Task: estimate the PBE result for the (010) surface plane of Pt2 Se1 Te3 [#8] (6.0 Å film) (remark: doubtful: it includes the strain energy of another functional's geometry).
Answer: surface energy 0.67 J/m²

Experimentally, GeS (Pnma) has an electron affinity of 4.11 eV (photoemission ionisation energy minus band gap).
Q: What does LDA give for an isolated sheet of α-germanium monosulfide (1 layer)?
A: The electron affinity is 3.63 eV.